Q: What does HSEsol give for MoWSTe3 (P3m1)?
A: The computed band gap is 0.7 eV.

Q: What does DFT (LDA) give for Nb3Ge (niobium-germanium) (Pm-3m) (remark: doubtful: the k-mesh, or the interpolation on it, may be too coarse)?
A: The density of states within about 0.2 eV of the Fermi level is 0.889 states/eV per atom and the mean Fermi velocity is 3.372 10⁵ m/s.

Q: What does PBE+D3(BJ) give for ScPS2Te2 (C2)?
A: The mean electron effective mass is 0.57 electron masses.

Task: estimate the DFT-PBEsol result for Ga2Y (P6/mmm).
Answer: elastic constant C33 96.03 GPa, elastic constant C44 62.94 GPa, Drude plasma energy (mean over directions) 4.887 eV, Drude plasma energy (in the basal plane) 5.166 eV, Drude plasma energy (along c) 4.276 eV and resistivity times mean free path, ρλ (mean over directions) 14.31 10⁻¹⁶ Ω m²

Task: estimate the DFT-PBEsol result for Sn2Au3Pd3 (Pmm2) (at 8 GPa).
Answer: volume 16 Å³ per atom

Q: What does DFT (LDA) give for Nb3HfN4 (Imm2)?
A: The density of states within about 0.2 eV of the Fermi level is 0.346 states/eV per atom.

Q: What does DFT-PBEsol give for AlGaSb2 (P-4m2)?
A: The lowest optical phonon at the zone centre (negative if imaginary) is 55.74 cm⁻¹.

Q: What does DFT-PBE give for NbPbO3 (Pm-3m) (remark: doubtful: it includes the strain energy of another functional's geometry)?
A: The formation energy is -2.0 eV per atom.

Q: What does DFT-PBEsol give for MoWC (I-4m2) (+0.8% uniaxial strain along [110])?
A: The computed band gap is 0.0 eV.

Q: What does DFT-PBE give for PbGeSi2O8 (Pm)?
A: The mean distance from the Pb site to its 6 nearest neighbours is 2.152 Å.

Q: What does DFT-PBEsol give for SnHfS4 (Cmmm) (-1.5% biaxial strain in the (001) plane)?
A: The volume is 22 Å³ per atom.

Q: What does DFT-r2SCAN give for TiO2(B) (C2/m) (-3% uniaxial strain along [010])?
A: The lattice constant a is 12.39 Å, the lattice constant b is 3.631 Å, the lattice constant c is 6.612 Å, the density is 3.740 g/cm³, the mean distance to the nearest neighbour is 1.844 Å and the shortest distance from Ti to its first shell of neighbours is 1.770 Å.
In experiments on TiO2 (C2/m), a = 12.197, b = 3.754, c = 6.535 Å (on the paper's own axes). In experiments on unstrained TiO2 (TiO2(B), monoclinic, C2/m), the density is 3.73 g/cm³.